Simulation summary

Crystal, Symmetry, Case, Method, Remark, Result, experimental value
ordered CaAuAs0.5Sb0.5, P3m1, -, PET-MAD-S 1.6 (machine-learned potential), -, K0 54 GPa, -
Sc6InBi2S3, C2/m, -, PBEsol, -, minimum optical phonon frequency ω_min at the Γ point (imaginary modes negative) 41.62 1/cm, -
Al2B2P3Sb, R3m, -, r2SCAN0, -, calculated Eg 2.0 eV, -
Zr2InN, R3m, -, PBEsol, -, Debye characteristic temperature from elastic data 429.6 K, -
strontium disulfide, I4/mcm, -, HSE06+BSE, -, Eb (lowest direct exciton) 0.463 eV; n at 589 nm including e–h interaction 2.455, -
copper selenophosphate, P-43m, -, PET-OMAD-S (machine-learned potential), -, atomic volume 20 Å³/atom, Cu3PSe4 (Pmn21): volume 20.39 Å³/atom (diffraction)
Y2Ag2Ga, Cmmm, cell parameters taken from Y2Cu2Ga, HSE06, -, minimum optical phonon frequency ω_min at the Γ point (imaginary modes negative) 54.48 1/cm, -
SrMg3SnN4, Cm, biaxially strained by +2.25% in the (001) plane, SevenNet-0 (machine-learned potential), without LO-TO splitting, highest Γ-point phonon frequency 626 1/cm, -
PbZnSeTe, Cc, on the lattice of CdZnSeTe, PBEsol, without LO-TO splitting, highest Γ-point phonon frequency 226 1/cm, -
copper nitride, P6322, -, r2SCAN, -, minimum optical phonon frequency ω_min at the Γ point (imaginary modes negative) -57.42 1/cm, -
In4BiSb3, P-43m, -, r2SCAN-L, -, atomic volume 37 Å³/atom, -
Ni2AuCu, P4/mmm, -, PET-OMat-S (machine-learned potential), -, GH 59.40 GPa; Young's modulus E in the Hill approximation 160.0 GPa; elastic tensor component C11 218.2 GPa; elastic tensor component C12 147.9 GPa; elastic tensor component C13 153.0 GPa; elastic tensor component C33 218.8 GPa, -